crystal  space group  system  method  remark  highest optical phonon frequency at Γ [1/cm]  observed
YZn2Ge  P4/mmm  +2.4% biaxial strain in the (001) plane  GGA-PBEsol  without LO-TO splitting  205  -
NiCu3Al4  P4/mmm  -  GGA-PBEsol  without LO-TO splitting  366  -
6H-SiC  P63mc  +2.4% biaxial strain in the (0001) plane  GGA-PBEsol  without LO-TO splitting  909  unstrained SiC (3C (zinc blende), F-43m): highest zone-centre phonon 797.5 cm⁻¹ (292 K, FTIR reflectance)
Sc6AlGaN2  Fm-3m  -  HSE06 hybrid DFT  without LO-TO splitting  521  -
Nb3Mo  #71  -  GGA-PBEsol  without LO-TO splitting  242  -
cobalt digermanide (CoGe2)  #64  strained +3.6% in shear between [001] and [100]  CHGNet 0.3.0 (machine-learned potential)  without LO-TO splitting  179  -
RbHgAlF6  #149  using the RbHgGaF6 cell parameters  SevenNet-0 (machine-learned potential)  without LO-TO splitting  516  -
AlB3P2As2  #156  (0001) in-plane biaxial strain of +2%  GGA-PBEsol  without LO-TO splitting  729  -
Ge2C  #119  -  MACE-MPA-0 (machine-learned potential)  without LO-TO splitting  539  -
NbPt2Se3Te3  #156  -  rVV10  without LO-TO splitting  227  -
CoCuAl  #107  -  GGA-PBEsol  without LO-TO splitting  329  -
HfCo2Cu  #123  using the HfRh2Cu cell parameters  optPBE-vdW  without LO-TO splitting  189  -